DFT results

- InAlP2 (P-4m2), +1.5% biaxial strain in the (100) plane: r2SCAN meta-GGA softest optical mode frequency at q = 0 (negative if unstable) 64.74 cm-1, average high-frequency dielectric constant 8.448, long-wavelength refractive index n_∞ averaged over polarisation directions 2.906 [measured: InAlP2 (alloy, F-43m): refractive index 2.9251 (film, at 1735.21 nm, spectroscopic ellipsometry at 1.735 µm)]
- Hf2TiS3Se3 (R3): HSE06 hybrid DFT calculated E_gap 0.96 eV
- Sr3Al2As4 (C2/c), at 1 GPa: MACE-MPA-0 (machine-learned potential) volume 26.7 A^3/atom
- Y3Au2Ga (P4/mmm): BLYP ΔH_f -0.84 eV/atom
- Au2Sb (Fm-3m): BEEF-vdW ΔH_f 0.07 eV/atom
- PbCd2Se2S (Cm): HSE06 hybrid DFT (remark: doubtful: it includes the strain energy of another functional's geometry) mixing energy relative to PbCd2S3 and PbCd2Se3 in the Imm2 structure 0.755 meV atom⁻¹
- HfNb2TaC4 (P2/m): HSE06 hybrid DFT ΔH_f -0.82 eV/atom
- ordered CdS0.75Te0.125Se0.125 (Pm): r2SCAN+D3(BJ)-ATM volume 26.6 A^3/atom
- CoTaO3 (R-3): DFT (PBEsol) (remark: doubtful: the gap is so narrow that the bands may be inverted) effective mass of electrons 1.49 m0
- Cs2PtH2 (I4/mmm): DFT (PBEsol) volume 24.9 A^3/atom
- VRhGe (F-43m): optB86b-vdW ΔH_f -0.39 eV/atom
- TaNb3W2Mo2 (I4mm): HSE06 hybrid DFT volume 16.5 A^3/atom